DFT results

[SCAN] dicobalt silicide [P63/mmc]: electronic DOS in a window of about ±0.2 eV centered on the Fermi energy = 0.705 states/eV per atom
[Stillinger-Weber (force field)] CdHgSSe [R3m]: C44 = 25.11 GPa, Poisson's ratio (Voigt–Reuss–Hill average) = 0.295, isotropic aggregate V_P = 3.797 km/s, polycrystalline transverse sound velocity = 2.046 km/s, Debye temperature (elastic) = 228.5 K
[DFT (r2SCAN)] Nb5Pb [Cmmm], +3.6% shear strain between [001] and [100]: average nearest-neighbour interatomic distance = 2.833 Å, d_min(Pb–first shell) = 2.870 Å, distance from lead to the furthest atom in its first coordination sphere = 3.498 Å
[DFT (LDA)] In4HgTe3 [Pmmm] (remark: doubtful: it includes the strain energy of another functional's geometry): energy relative to the P2/c ordering = 19.83 meV per atom
[PBEsol+DMFT] B20 manganese monosilicide, +1% uniaxial strain along [001]: calculated band gap E_g = 0.00 eV [measured: unstrained MnSi (P213): band gap = 0 eV (a metal, no gap)]
[DFT (r2SCAN)] ScZr2NbC4 [Imma]: electronic DOS in a window of about ±0.4 eV centered on the Fermi energy = 0.167 states/eV per atom, energy relative to the P2/m ordering = 18.59 meV per atom
[TM] Cu2CdSiTe4 [Fmm2]: median energy of optical transitions = 3.371 eV
[DFT (PBEsol)] Sr2W3O8 [C2/m]: V/N = 13.2 Å³ per atom
[vdW-DF-C09] La6SiC2I6 [C2/m], on the lattice of Y6SiC2I6: calculated band gap E_g = 0.00 eV
[PET-OMat-S (machine-learned potential)] PuRh3 [Pm-3m], +3.6% biaxial strain in the (111) plane: wavenumber of the lowest-lying optical phonon at the Brillouin zone centre (negative if imaginary) = 71.68 1/cm
[DFT (r2SCAN)] Cs2N3Cl [P4/mbm]: conduction-band effective mass = 0.74 m0
[DFT (r2SCAN)] Sc2FeIn [P4/mmm]: calculated band gap E_g = 0.00 eV
[TPSS] Pt2In [P63/mmc], +1% biaxial strain in the (0001) plane: calculated band gap E_g = 0.00 eV
[r2SCANh] LiGeBiSe3 [P3m1], P3m1 order with 50% unlike pairs (remark: doubtful: it includes the strain energy of another functional's geometry): ΔE relative to the P3m1 ordered structure (33% unlike pairs) = -2.658 meV per atom
[WC] KScC2O6 [R-3], on the lattice of KTlC2O6: conduction-band effective mass = 1.46 m0
[rMS-RPBEl] LaNiAs2 [P4/nmm]: V/N = 20.3 Å³ per atom
[rigid-ion Morse (force field)] MgAl2GeO6 [R3]: C44 = 89.18 GPa, Poisson's ratio (Voigt–Reuss–Hill average) = 0.293, isotropic aggregate V_P = 9.127 km/s, polycrystalline transverse sound velocity = 4.940 km/s, Debye temperature (elastic) = 786.6 K
[LDA (VWN)] Mn2PdIn [F-43m]: magnetic moment per atom = 0.14 Bohr magnetons per atom [measured: saturation moment per atom = 0.115 μB (polycrystal, 2 K, SQUID magnetometry)]
[hybrid DFT (HSE06)] V3Rh2Pt [P4/mmm]: E_form = -0.53 eV/atom
[DFT (PBEsol)] Sn6TeSe [Pmm2], +1.6% biaxial strain in the (010) plane: lattice constant a = 4.392 Å, b-axis lattice constant = 5.999 Å, c-axis lattice parameter = 17.28 Å, calculated density = 6.702 g/cm^3, average nearest-neighbour interatomic distance = 2.976 Å, d_min(Sn–first shell) = 2.873 Å
[DFT (PBEsol)] MnFe4Pt3 [Pm], +2% biaxial strain in the (001) plane: lattice constant a = 2.706 Å, b-axis lattice constant = 8.641 Å, c-axis lattice parameter = 4.436 Å, calculated density = 13.82 g/cm^3, average nearest-neighbour interatomic distance = 2.520 Å, d_min(Mn–first shell) = 2.487 Å
[DFT (PBEsol)] zirconium germanate [Cm], on the lattice of TiGeO4 (remark: doubtful): reciprocal of the direction-averaged inverse hole effective mass = 5.712 m0
[hybrid DFT (HSE06)] PuNi2Si2 [I4/mmm]: calculated band gap E_g = 0.00 eV
[MEAM (force field)] VCo [Pm-3m], +1.5% uniaxial strain along [111]: energy relative to the unstrained structure = 1.723 meV per atom, uniaxial stress σ (positive in tension) = 3.248 GPa
[DFT (PBEsol)] Nb3GaC2 [P63/mmc]: C33 = 355.6 GPa, C44 = 156.4 GPa, Poisson's ratio (Voigt–Reuss–Hill average) = 0.234, isotropic aggregate V_P = 7.233 km/s, polycrystalline transverse sound velocity = 4.264 km/s, Debye temperature (elastic) = 597.0 K
[EAM (force field)] FePtNi2 [P4/mmm]: bulk elastic modulus = 192 GPa
[MACE-MPA-0 (machine-learned potential)] NdSb2O4Cl [P4/mmm]: C44 = 2.41 GPa, Poisson's ratio (Voigt–Reuss–Hill average) = 0.380
[B3PW91] C14H8Se2 [P21/c], +2% biaxial strain in the (100) plane, other dimensions held: calculated band gap E_g = 3.62 eV
[DFT (PBEsol)] Ta3WB3 [R3m], +2.25% uniaxial strain along [0001]: V/N = 12.8 Å³ per atom
[DFT (LDA)] HfTi2Cr2N5 [R3m]: electronic DOS in a window of about ±0.2 eV centered on the Fermi energy = 0.470 states/eV per atom, degree of spin polarisation around E_F = 19.20 %, largest local magnetic moment (spin contribution) = 2.406 μB
[DFT (r2SCAN)] Sc3Co4Zn [R-3m]: E_form = -0.17 eV/atom
[SevenNet-l3i5 (machine-learned potential)] MnNi3Al2 [P4/mmm]: Voigt–Reuss–Hill shear modulus = 28.29 GPa, Young's modulus (Voigt–Reuss–Hill average) = 78.84 GPa, C11 = 146.4 GPa, C12 = 144.1 GPa, C13 = 104.2 GPa, C33 = 132.5 GPa